Computed values

crystal, symmetry, method, ΔH_f [eV atom⁻¹], observed
cubic NbKI₆, F4̄3m, r²SCAN+rVV10, -0.7, -
FeSiO₃ orthopyroxene, -, r²SCAN+U, -2.5, "formation enthalpy = -1195 kJ/mol (298.15 K, critical evaluation of calorimetric and phase-equilibrium data)"